DFT results

compound, space group, case, measured, theory, remark, result
half-Heusler LuPtBi, -, -, -, rev-vdW-DF2, -, D(E) averaged from about 0.2 eV below to about 0.2 eV above E_F 0.078 states/eV per atom
trigonal TiNbW₂Co₈, "P3m1, no. 156", -, -, PET-OMat-S (machine-learned potential), without LO-TO splitting, ω_max(Γ) 379 cm-1
orthorhombic ordered Cs₀.₅Rb₀.₅Ag₂I₃, "Amm2, no. 38", under uniaxial strain of +2.4% in the [010] direction, -, DFT-PBEsol, -, strain energy per atom 0.696 meV per atom; σ_uniaxial (tensile > 0) 0.248 GPa
alpha-cristobalite SiO₂, "P4₁2₁2, no. 92", -, "volume 14.40 Å³/atom (338 K, diffraction)", non-SCC DFTB (tight binding), -, cell volume per atom 13.5 Å³ per atom
clinoenstatite (MgSiO₃), "P2₁/c, no. 14", -, -, r2SCAN+rVV10, doubtful, direction-averaged hole mass m_h (harmonic mean) 5.691 m₀
tetragonal Sr₂NbSnO₆, "P4/mmm, no. 123", -, -, MACE-MPA-0 (machine-learned potential), -, incompressibility 130 GPa
Ge2SSe, Pm, -, -, DFT (LDA), -, cell volume per atom 20.5 Å³ per atom
monoclinic CdIn₂Se₄, "C2, no. 5", -, -, MACE-MPA-0 (machine-learned potential), -, cell volume per atom 30.6 Å³ per atom
orthorhombic PbMgF₄, "Pmn2₁, no. 31", -, -, DFT-PBE, doubtful, direction-averaged hole mass m_h (harmonic mean) 2.916 m₀
WNbTe4, -, "sheet, +2% biaxial strain in its plane", -, DFT (r2SCAN), doubtful, strain energy per atom 8.708 meV per atom
triclinic ordered BaHf₀.₇₅Zr₀.₂₅S₃, "P1̄, no. 2", -, -, DFT-PBEsol, -, conduction-band effective mass 0.27 m₀
trigonal Cd₂AsI, "P3m1, no. 156", -, -, r2SCAN+rVV10, -, formation energy from the elements -0.39 eV/atom
monoclinic ordered PtGe₀.₂₅Si₀.₇₅, "Pm, no. 6", under uniaxial strain of +1.6% in the [010] direction, -, WC, -, D(E) averaged from about 0.2 eV below to about 0.2 eV above E_F 0.244 states/eV per atom
rhombohedral ordered Sc₀.₅Ga₀.₅N, "R3̄m, no. 166", under uniaxial strain of -1.5% in the [112̄0] direction, -, DFT (LDA), -, theoretical lowest direct bandgap 2.694 eV
trigonal Ag₂CuIn, "P3m1, no. 156", -, -, BLYP, doubtful: it includes the strain energy of another functional's geometry, formation energy from the elements 0.25 eV/atom
monoclinic MgCuW₂O₈, "P2, no. 3", -, -, DFT-PBE, -, cell volume per atom 11.3 Å³ per atom